DFT results

According to DFT (r2SCAN), IrPdGe in P4/nmm (+1% biaxial strain in the (100) plane) has a computed VBM–CBM gap of 0.00 eV. According to DFT (r2SCAN), CuInSeS in #5 (P1 configuration, 50% heteroatomic pairs) has a density of 5.236 g/cm³, a ⟨d_NN⟩ of 2.397 Å, a cell parameter a of 8.064 Å, a unit-cell parameter b of 11.31 Å, a c lattice constant of 8.051 Å and a lattice angle β of the conventional cell of 90.10 °. At the PET-OMAD-S (machine-learned potential) level, ordered Ga₀.₆₂₅Al₀.₃₇₅P in #160 shows a formation energy per atom of -0.46 eV/atom. At the DFT (r2SCAN) level, TaMn2Ga in P4/mmm (remark: doubtful: the run may have ended in a false, metastable or unconverged electronic or spin state) shows a formation energy per atom of -0.14 eV/atom. According to SevenNet-0 (machine-learned potential), Nb₂V₃Fe in #166 (-1.6% equibiaxial strain in (0001)) has a mean atomic volume of 14.4 Å^3/atom. At the AM05 level, Nb₂Fe₃Ni in #166 (120-degree spin ordering) shows a N(E) within ~0.2 eV of E_F of 1.515 states/eV per atom, a highest spin magnetic moment among all atomic sites of 0.781 Bohr magnetons and a relative energy ΔE (FM start = 0) of 70.43 meV per Fe atom. According to hybrid DFT (HSE06), Ru₆Cu₂IrCo₆ in #8 (+0.8% [001] uniaxial strain) (remark: not the ground state) has a net magnetic moment μ of 1.43 μ_B/atom. At the Stillinger-Weber (force field) level, Cd₄Hg₃Se₃Te₄ in #160 (remark: without LO-TO splitting) shows a top zone-centre optical mode of 243 cm-1. According to DFT (LDA), ordered In₀.₂₅Ga₀.₂₅Al₀.₅P in #160 (remark: doubtful: it includes the strain energy of another functional's geometry) has a formation energy per atom of -0.43 eV/atom. At the DFT (LDA) level, Zn3Ga3Si2TaO14 in P321 (on the lattice of Zn3Al3Si2TaO14) shows a computed VBM–CBM gap of 3.01 eV. At the DFT (r2SCAN) level, CeLaCd₃Pb₃ in #115 (+2.4% equibiaxial strain in (100)) shows a strain energy of 7.259 meV atom⁻¹ and an average in-plane stress (tensile positive) of 1.726 GPa. At the DFT (r2SCAN) level, Hf₃Fe₄In in #166 shows a density of 12.11 g/cm³, a ⟨d_NN⟩ of 2.647 Å, a cell parameter a of 4.393 Å, a c lattice constant of 21.51 Å and an average distance from the In site to its 8 nearest neighbors of 2.721 Å. At the DFT (PBEsol) level, CuCrO₂ in #194 (↑↑↓↓ spin order) shows a highest spin magnetic moment among all atomic sites of 2.812 Bohr magnetons and an energy relative to the ferromagnetically initialized state of -1.349 meV per Cr atom. In experiments on CuCrO2 (R-3m), the ordered moment is 2.8 μB (single crystal, for Cr, 5 K, neutron diffraction). At the TASK level, TiSnPtSe6 in R3 shows a computed minimum direct band gap of 0.903 eV. According to DFT (PBEsol), Mg₂HfAl in #123 has a N(E) within ~0.2 eV of E_F of 0.429 states/eV per atom and a mean Fermi speed of 5.367 10⁵ m/s. At the PBEsol+DMFT level, NbCo₆Ti₅ in #65 shows a largest local d moment surviving at long times in the paramagnet of 0.496 Bohr magnetons, a highest instantaneous on-site magnetic moment of the d electrons of 1.763 Bohr magnetons and a ratio of the quasiparticle effective mass to the band mass of 1.661.